DFT-HSE06 predicts that Lu4Hf3O12 [P-1, #2] has a computed Eg^dir of 6.21 eV and a computed fundamental gap including spin–orbit effects of 6.18 eV.
DFT-HSE06 predicts that K2PbO2 [P-1, #2] has a computed Eg^dir of 2.73 eV.
DFT-HSE06 predicts that Ca6RuO8 [Fm-3m, #225] has a computed Eg^dir of 2.15 eV.
DFT-HSE06 predicts that Y2O2Se [P-3m1, #164] has a computed Eg^dir of 3.38 eV, a computed fundamental gap including spin–orbit effects of 2.99 eV, a theoretical density of 5.58 g cm⁻³ and a formation energy with respect to competing phases of -79 meV per atom.
HSEsol gives NiAs-type MgTe [P63/mmc] a computed Eg^dir of 2.83 eV, a computed fundamental gap including spin–orbit effects of 1.23 eV and a theoretical density of 4.93 g cm⁻³. When MgTe (F-43m) is measured, the band gap is 3.5 eV (quoted in the Experimental column of Table 1). When MgTe (phase not stated) is measured, the band gap is 3.5 eV (approximate). When MgTe (wurtzite, P63mc) is measured, the density is 3.85 g/cm³.
DFT-HSE06 gives anticotunnite Cs2Se a computed Eg^dir of 2.92 eV.
DFT-HSE06 predicts that BaYInO4 [Pca21] has a computed Eg^dir of 3.98 eV, a computed fundamental gap including spin–orbit effects of 3.94 eV, a theoretical density of 6.17 g cm⁻³ and a formation energy with respect to competing phases of 96 meV per atom.
DFT-HSE06 predicts that θ-Al2O3 has a computed Eg^dir of 6.91 eV, a theoretical density of 3.62 g cm⁻³ and a formation energy with respect to competing phases of 21 meV per atom. As measured, Al2O3 (C2/m) has a density of 3.56 g/cm³ (θ, monoclinic). As measured, Al2O3 (α, R-3c) has a band gap of 8.8 eV (direct).